DFT results

HSE predicts that BeSi$_{4}$O$_{9}$ (P4$_{2}$) has a calculated smallest valence-to-conduction band separation at the same k-point of 7.29 eV.
When Al4SiC4 (P63mc) is measured, the smallest direct gap is 3.2 eV (hexagonal wurtzite-type Al4SiC4, phase modulated spectroscopic ellipsometry) and the density is 3.03 g/cm³ (hexagonal). HSE gives hexagonal Al$_{4}$SiC$_{4}$ a calculated smallest valence-to-conduction band separation at the same k-point of 2.25 eV and a density ρ of 3.04 g/cm^3.
HSE gives ordered GaTe$_{0.75}$S$_{0.25}$ (R3m) a calculated smallest valence-to-conduction band separation at the same k-point of 1.02 eV and a calculated electronic band gap E$_{g}$ with SOC included of 0.78 eV.
HSE gives LiGeSi$_{3}$As$_{4}$ (C2/m) a calculated smallest valence-to-conduction band separation at the same k-point of 1.51 eV.
HSE gives Mg$_{2}$Ti$_{3}$O$_{8}$ (P6$_{3}$mc) a calculated smallest valence-to-conduction band separation at the same k-point of 4.51 eV.
HSE gives Sc$_{2}$HfO$_{5}$ (Cmcm) a calculated smallest valence-to-conduction band separation at the same k-point of 6.69 eV.
HSE gives PdGe$_{4}$O$_{4}$ (F$\bar{4}$3m) a calculated smallest valence-to-conduction band separation at the same k-point of 3.55 eV.
In the lab, CaF2 (fluorite, Fm-3m) shows a smallest direct gap of 11.7 eV (single crystal, Γ15-Γ1 interband transition, above exciton peak, reflection spectra). HSE predicts that CaF$_{2}$ (calcium difluoride) (P$\bar{6}$2m) has a calculated smallest valence-to-conduction band separation at the same k-point of 9.42 eV.
HSE predicts that Al3AsS3 (Cmc21) has a calculated smallest valence-to-conduction band separation at the same k-point of 3.29 eV and a calculated electronic band gap E$_{g}$ with SOC included of 3.28 eV.
HSE gives SrLaCdNbO$_{6}$ (P2$_{1}$) a calculated smallest valence-to-conduction band separation at the same k-point of 5.12 eV, a density ρ of 6.32 g/cm^3 and a decomposition energy ΔE$_{d}$ (compound minus competing phases) of -12 meV/atom.
r²SCAN+rVV10 predicts that KAs (P2$_{1}$2$_{1}$2$_{1}$) has a calculated smallest valence-to-conduction band separation at the same k-point of 1.00 eV.
HSE gives CaSnTe$_{2}$ (P4/nmm) a calculated smallest valence-to-conduction band separation at the same k-point of 0.71 eV and a calculated electronic band gap E$_{g}$ with SOC included of 0.55 eV.